Simulation summary

With r²SCAN+rVV10, we obtain for PbAuF4 (space group P-1, #2) a m*_h (14° off [101]) of 1.1 mₑ, an effective mass of holes at 8° to the ac-plane normal of 3.0 mₑ and a m*_h (15° off [10−1]) of 5.5 mₑ. Calculations on Rb2CuAuH6 (space group I4/mmm, #139) with r2SCAN yield a m_h (∥ ab) of 0.34 mₑ and a hole effective mass along the c axis of 2.1 mₑ. With r2SCAN, we obtain for K2Sr2TeO6 (space group C2/m, #12) a b-axis hole mass m_h,b of 3.6 mₑ, an effective mass of holes at 5° to the a-axis of 5.8 mₑ and an effective mass of holes at 5° to the ab-plane normal of 14 mₑ. With r²SCAN+rVV10, we obtain for C13H7CdNO5 (space group P-1, #2) a m*_h (5° off [1−11]) of 5.1 mₑ, a m*_h (19° off [111]) of 22 mₑ and a m*_h (11° off [10−1]) of 42 mₑ. With r²SCAN+rVV10, we obtain for C7H6Br2N4Zn (space group P21/c) a hole effective mass along the c axis of 1.3 mₑ. Calculations on CaGeP2 (space group I-42d, #122) with r2SCAN yield a m_h (∥ ab) of 0.69 mₑ and a hole effective mass along the c axis of 0.25 mₑ. Calculations on NiGaTeO6 (space group P-31c, #163) with r²SCAN+U yield a m_h (∥ ab) of 3.9 mₑ and a hole effective mass along the c axis of 1.0 mₑ. Calculations on C8H14O4 (space group P21/c) with r²SCAN+rVV10 yield a m_h* along [101] of 1.2 mₑ and a b-axis hole mass m_h,b of 44 mₑ. Calculations on Na2TeBr6 (space group R-3, #148) with r²SCAN+rVV10 yield a m_h (∥ ab) of 8.2 mₑ and a hole effective mass along the c axis of 5.8 mₑ. Calculations on Sr2MnGaO5 (space group Ima2, #46) with r²SCAN+U yield a hole effective mass along a of 1.6 mₑ, a hole effective mass along the c axis of 3.4 mₑ and a b-axis hole mass m_h,b of 3.6 mₑ. With r2SCAN, we obtain for La4Cu4O4SeS3 (space group P4mm, #99) a m_h (∥ ab) of 0.80 mₑ and a hole effective mass along the c axis of 4.3 mₑ. Calculations on Rb2Li2ZrO4 (space group C2/m) with r2SCAN yield a m_h* normal to the bc plane of 1.8 mₑ, a b-axis hole mass m_h,b of 3.7 mₑ and a hole effective mass along the c axis of 5.3 mₑ. Calculations on Sc2Te3 (scandium(III) telluride) (space group P-1, #2) with r²SCAN+rVV10 yield a hole effective mass m_h* at 3° from [010] of 0.26 mₑ, a hole effective mass at 9° from the a* axis of 0.27 mₑ and a hole effective mass perpendicular to the ab plane of 0.49 mₑ. Calculations on YPSe2S2 (space group P-1, #2) with r²SCAN+rVV10 yield a m*_h (20° off [01−1]) of 1.0 mₑ, a m*_h (14° off [1−1−1]) of 1.5 mₑ and a m*_h (20° off [101]) of 3.5 mₑ. Calculations on Ca2PbHfO6 (space group P21/c, #14) with r2SCAN yield a b-axis hole mass m_h,b of 3.0 mₑ, a hole effective mass at 12° from the a* axis of 3.8 mₑ and a valence-band hole effective mass at an angle of 12° to c of 6.1 mₑ. With r2SCAN, we obtain for Ca(BF4)2 (calcium tetrafluoroborate) (space group C2/c, #15) a valence-band hole effective mass at an angle of 3° to c of 18 mₑ, a b-axis hole mass m_h,b of 42 mₑ and a hole effective mass at 3° from the a* axis of 43 mₑ. As measured, Bi2Te3 (R-3m) has a hole mass of 0.2 m_e (300 K). As measured, Bi2Te3 (rhombohedral, quintuple-layer structure, R-3m) has a hole mass of 0.08 m_e (in the basal plane, cyclotron resonance). With r²SCAN+rVV10, we obtain for Bi2Te3 (bismuth telluride) (space group Fmm2, #42) a hole effective mass along a of 0.24 mₑ, a b-axis hole mass m_h,b of 0.36 mₑ and a hole effective mass along the c axis of 0.75 mₑ. With r²SCAN+rVV10, we obtain for KSrP (space group Pnma, #62) a b-axis hole mass m_h,b of 1.4 mₑ, a hole effective mass along the c axis of 3.3 mₑ and a hole effective mass along a of 7.7 mₑ. With r2SCAN, we obtain for RbAuF6 (space group R-3, #148) a m_h (∥ ab) of 5.1 mₑ and a hole effective mass along the c axis of 9.8 mₑ. Calculations on Mg2O(SO4) (space group C2/m, #12) with r2SCAN yield an effective mass of holes at 2° to the a-axis of 2.4 mₑ, a b-axis hole mass m_h,b of 12 mₑ and an effective mass of holes at 2° to the ab-plane normal of 44 mₑ. With r²SCAN+rVV10, we obtain for C8H8Ag2N6O11Zn (space group P-1, #2) a m*_h (24° off [01−1]) of 10 mₑ and an effective mass of holes at 3° to the a-axis of 19 mₑ. With r2SCAN, we obtain for K3NaCu2H6 (space group P-3m1, #164) a m_h (∥ ab) of 2.4 mₑ and a hole effective mass along the c axis of 7.2 mₑ. With r²SCAN+rVV10, we obtain for Rb3Ca2Br6F (space group I4/mmm, #139) a m_h (∥ ab) of 6.1 mₑ and a hole effective mass along the c axis of 4.3 mₑ. Calculations on PbInBr2F (space group Pmmn, #59) with r²SCAN+rVV10 yield a hole effective mass along a of 0.51 mₑ, a b-axis hole mass m_h,b of 0.58 mₑ and a hole effective mass along the c axis of 2.6 mₑ. With r2SCAN, we obtain for Zn2SiO4 (space group R-3) a m_h (∥ ab) of 4.8 mₑ and a hole effective mass along the c axis of 5.4 mₑ. With r2SCAN, we obtain for Ca2PtH4 (space group Pmmn, #59) a hole effective mass along the c axis of 0.83 mₑ, a hole effective mass along a of 1.2 mₑ and a b-axis hole mass m_h,b of 8.1 mₑ. With r2SCAN, we obtain for La2(SeO3)3 (lanthanum selenite) (space group Pnma, #62) a b-axis hole mass m_h,b of 1.2 mₑ, a hole effective mass along a of 5.6 mₑ and a hole effective mass along the c axis of 9.6 mₑ. With r2SCAN, we obtain for PtRhSbO6 (space group P-31c, #163) a m_h (∥ ab) of 2.3 mₑ and a hole effective mass along the c axis of 2.5 mₑ. With r²SCAN+rVV10, we obtain for C8H8OS2 (space group P-1) a valence-band hole effective mass at an angle of 21° to c of 3.7 mₑ, a m*_h (23° off [01−1]) of 4.3 mₑ and a hole effective mass at 12° from the a* axis of 8.3 mₑ. With r²SCAN+U, we obtain for SrMn2O4 (space group Pmmn, #59) a hole effective mass along a of 4.3 mₑ, a hole effective mass along the c axis of 9.1 mₑ and a b-axis hole mass m_h,b of 46 mₑ. Calculations on Ba6Sc2Ti4O17 (space group P63/mmc, #194) with r2SCAN yield a m_h (∥ ab) of 1.9 mₑ. With r2SCAN, we obtain for Rb3SmV2O8 (space group P-3m1, #164) a m_h (∥ ab) of 4.4 mₑ and a hole effective mass along the c axis of 4.1 mₑ.